- Al6PAs3Sb2 [Pm], neutral V(As) defect (site 2 of 3), 24-atom supercell: DFT (PBEsol) calculated ε(lowest unoccupied) − ε(highest occupied) 0.000 eV
- Hf6C5 [R-3m]: TM D(E) averaged from about 0.4 eV below to about 0.4 eV above EF 0.416 states/eV per atom
- Zr2Co [I4/mcm], Sc(Zr) defect, 1 of 16 replaced: r2SCAN+SOC D(E) averaged from about 0.4 eV below to about 0.4 eV above EF 1.021 states/eV per atom
- Re3MoO12 [Pmmm]: DFT (PBEsol) D(E) averaged from about 0.4 eV below to about 0.4 eV above EF 0.208 states/eV per atom
- Ta2MoSi2C5 [P3m1], neutral V(Si) defect (site 2 of 2), 40 atoms per supercell, pure elements as reference: HSE06 hybrid DFT (remark: doubtful: it includes the strain energy of another functional's geometry) defect formation energy 4.72 eV
- HfNiGe [Pnma]: DFT (PBEsol) D(E) averaged from about 0.4 eV below to about 0.4 eV above EF 0.396 states/eV per atom
- BaZn2Sb2 [I4/mmm], Te(Sb) defect, 1 of 10 replaced: DFT (PBEsol) energy of substitution -0.39 eV
- ordered W0.5Mo0.5S1.5Se0.5, 2D sheet: HSE06 hybrid DFT length of lattice vector a 3.189 Å, b-axis lattice constant 5.515 Å, separation of the outermost nuclei along the surface normal 3.253 Å
- PtNi3Cu2Al4 [P3m1], (11-20) face, 8.0 Å thick film: r2SCAN+rVV10 surface energy per unit area 1.87 J m-2
- CeU3B3C5 [Pmm2]: SevenNet-0 (machine-learned potential) Voigt–Reuss–Hill shear modulus 74.50 GPa, isotropic Young's modulus in the Voigt–Reuss–Hill (VRH) scheme 194.8 GPa, maximum zone-centre vibrational frequency of the computational cell 1003 cm-1, Poisson's ratio (Voigt–Reuss–Hill average) 0.307, aggregate compressional wave velocity VP 4.946 km/s, polycrystalline shear wave velocity 2.609 km/s
- ordered Sr2Si0.5Ge0.5O4 [Cmmm]: N12 polycrystalline shear wave velocity 3.857 km/s, θD^el 552.5 K
- Cs2CuAuCl6 [I4/mmm], (100) face, 7.1 Å thick film: optB88-vdW E_vac − E_CBM 4.99 eV
- Sc4PSe2S [P2/m], Te substituting for S, 1 in 4: r2SCAN+SOC (remark: doubtful: it includes the strain energy of another functional's geometry) energy of substitution 2.24 eV
- RhAu2Zn3 [P4/mmm]: BEEF-vdW volume 15.8 Å^3/atom
- Ba4Sr2Ca3 [C2/m]: PET-OMat-S (machine-learned potential) Voigt–Reuss–Hill shear modulus 7.73 GPa, isotropic Young's modulus in the Voigt–Reuss–Hill (VRH) scheme 18.58 GPa, Poisson's ratio (Voigt–Reuss–Hill average) 0.201, aggregate compressional wave velocity VP 2.683 km/s, polycrystalline shear wave velocity 1.641 km/s, θD^el 142.5 K
- La6In2N [Fm-3m]: r2SCAN+SOC D(E) averaged from about 0.4 eV below to about 0.4 eV above EF 0.927 states/eV per atom
- SnGe13 [P1], neutral Ge interstitial, 28-atom cell: DFT (PBEsol) (remark: doubtful: this method may have relaxed the cell to another structure than the given one) D(E) averaged from about 0.4 eV below to about 0.4 eV above EF 0.294 states/eV per atom
- In8Al4P6Sb3As3 [Cm]: r2SCAN meta-GGA volume 26.7 Å^3/atom
- Pt8In [I4/mmm], (100) surface, 8.4 Å film: r2SCAN+SOC (remark: doubtful: it includes the strain energy of another functional's geometry) surface energy per unit area 2.12 J m-2
- ScPtGe [Pnma], Pd substituting for Pt, 1 in 8: PET-OMat-S (machine-learned potential) energy of substitution 0.46 eV
- Ni3InAl2 [P4/mmm], (110) surface, 8.3 Å film: DFT-LDA calculated Eg 0.00 eV
- Tl2ZnSnSe4 [I-42m], (100) face, 8.0 Å thick film: HSE06 hybrid DFT ionization potential (IP) 6.37 eV
- Pt9ZnSn2 [P4/mmm]: r2SCAN+SOC D(E) averaged from about 0.4 eV below to about 0.4 eV above EF 0.497 states/eV per atom
- zirconium(IV) selenide [P-6m2], 2D sheet, 3L: HSE06+D3 calculated Eg (direct) 1.803 eV [measured: bulk ZrSe2 (P-3m1): smallest direct gap 1.61 eV]